When Cu2SnSeS2 (Cmc21) is calculated with HSE06, the E_form is -0.42 eV per atom. In experiments on NaPSn (P63mc), the optical gap is 0.95 eV (from a Tauc plot for an indirect gap, at an unstated temperature, by diffuse reflectance). We ran HSE06+D3 on NaPSn (P6₃mc, No. 186) and found that its calculated band-gap energy is 1.06 eV. We ran r2SCAN+rVV10 on K3La(PO4)2 (P21/m) and found that its G is 28 GPa and its elastic modulus (E) is 73 GPa. When In5P3Te3 (P2221) is calculated with r2SCAN+rVV10, the calculated band-gap energy is 0.35 eV. When the (10-11) surface plane of black dioptase (copper(II) metasilicate) (R-3, No. 148) is calculated with r²SCAN, the surface energy is 0.65 J m⁻². When C₃Hf₈N₂ (111) (C2/m, No. 12) is calculated with r²SCAN, the surface energy is 2.32 J m⁻². When Mg₃O₆W (P2₁/c, No. 14) is calculated with r2SCAN+rVV10, the total magnetic moment per atom is 0.00 Bohr magnetons per atom. We ran r²SCAN on PtSc₂Si (001) (Amm2, No. 38) and found that its surface energy is 1.17 J m⁻². We ran r2SCAN, against HSE06's band edges on Coᵢ in alpha-dibismuth trimolybdenum dodecaoxide and found that its donor CTL below the CB minimum is 0.59 eV and its deepest defect energy level (above the VBM or below the CBM, whichever is closer) is 1.04 eV. When RuSc₂Zn₃ (21-31) (R-3m, No. 166) is calculated with r2SCAN+rVV10, the surface energy is 1.78 J m⁻². We ran r²SCAN on CuPSr (11-24) (P6₃/mmc, No. 194) and found that its surface energy is 0.90 J m⁻². We ran r2SCAN+rVV10 on GaVZn₂ (111) (P4/mmm, No. 123) and found that its surface energy is 1.85 J m⁻². We ran DD-RSH-CAM with spin-orbit coupling on Cd₂MgSSe₂ (Cmc2₁, No. 36) and found that its offset of the lowest direct gap above the band gap calculated with DD-RSH-CAM is 0.00 eV. We ran r²SCAN on H₆MgRu₂Zr (Fm-3m, No. 225) and found that its G is 19.6 GPa and its elastic modulus (E) is 56.4 GPa. We ran r²SCAN on CuFe₃Pt₄ (P4/mmm, No. 123) and found that its largest site-resolved magnetic moment is 3.45 μB, its saturation magnetization is 1.19 T, its Fermi-level spin polarization magnitude is 48 % and its E(lowest non-FM order) − E(FM) is 9 meV per magnetic atom. We ran r²SCAN on Fe₄MnSi₂V (P4/mmm, No. 123) (elements: metals) and found that its lowest formation energy of an A_B + B_A antisite defect pair is -0.14 eV.